In experiments on Mg3CdTe4 (alloy, F-43m), the band gap is 2.8 eV (film). HSEsol gives Bi substituting for Te (next to 2 Cd and 2 Mg) in Mg3CdTe4 (space group P-4m2) (1 in 16) (remark: doubtful) a computed largest gap near EF of 1.448 eV, a M_tot per cell of 1 μ_B and a maximum site-projected spin moment of 0.327 μ_B.
PET-OMAD-S (machine-learned potential) predicts that LaScZn₂ (space group P4/mmm) has a c44 of 38.57 GPa and an isotropic Poisson ratio (VRH) of 0.342.